[r²SCAN] Cu7Ga (Fm-3m, #225): crystal density = 9.051 g cm⁻³, mean nearest-neighbour (NN) spacing = 2.555 angstrom, length of lattice vector a = 7.228 angstrom, mean distance between the gallium site and the 12 closest atoms = 2.555 angstrom
[GGA-PBEsol] beta-Y2NCl3: E_f = -2.2 eV per atom
[optB86b-vdW] Cd2Hg2ZnSe5 (R3m, #160) (remark: doubtful: it includes the strain energy of another functional's geometry): E_f = -0.4 eV per atom
[BEEF-vdW] Lu4SnC2As (P-6m2, #187): E_f = -0.7 eV per atom
[HSE] MnFeB2 (Amm2, #38), +3% (001) biaxial strain: volume per atom = 9 Å^3/atom
[HSE] KBrCl2 (R-3m, #166), cell parameters taken from RbBrCl2: calculated band-gap energy = 3.7 eV
[PET-MAD-S 1.6 (machine-learned potential)] La3YLu2Se3S3 (Cm, #8): E_f = -2.2 eV per atom
[PET-OMAD-S (machine-learned potential)] ordered PbS0.5Se0.5 (C2/m, #12): bulk modulus K = 50 GPa
[r²SCAN] tantalum tetratelluride (TaTe4) (P4/mcc, #124), +2.25% shear deformation between [110] and [001]: calculated band-gap energy = 0.0 eV [experiment: unstrained TaTe4 (P4/mcc): band gap 0 eV (metallic, no gap)]
[r²SCAN] RhIr4Al5 (P4/mmm, #123): crystal density = 12.51 g cm⁻³, mean nearest-neighbour (NN) spacing = 2.583 angstrom, length of lattice vector a = 2.990 angstrom, lattice parameter c = 14.96 angstrom, mean distance between the iridium site and the 8 closest atoms = 2.594 angstrom
[SevenNet-l3i5 (machine-learned potential)] barium indate (Ba2In2O5) (I-42m, #121): modulus of rigidity (Hill average) = 29.56 GPa, VRH Young's modulus = 79.52 GPa, elastic constant C11 = 130.6 GPa, elastic constant C12 = 51.17 GPa, elastic constant C13 = 74.68 GPa, elastic constant C33 = 107.4 GPa
[SevenNet-l3i5 (machine-learned potential)] PdPtAgGa (I4/mmm, #139): modulus of rigidity (Hill average) = 29.73 GPa, VRH Young's modulus = 83.44 GPa, max. Γ phonon freq. (computed cell) = 209.8 cm⁻¹, ΔH_mix relative to Pt2AgGa (P4/mmm) and Pd2AgGa (P4/mmm) = -1.295 meV/atom, Poisson's ratio from the Hill-averaged bulk and shear moduli = 0.403, polycrystalline longitudinal elastic wave velocity v_l = 3.835 km s⁻¹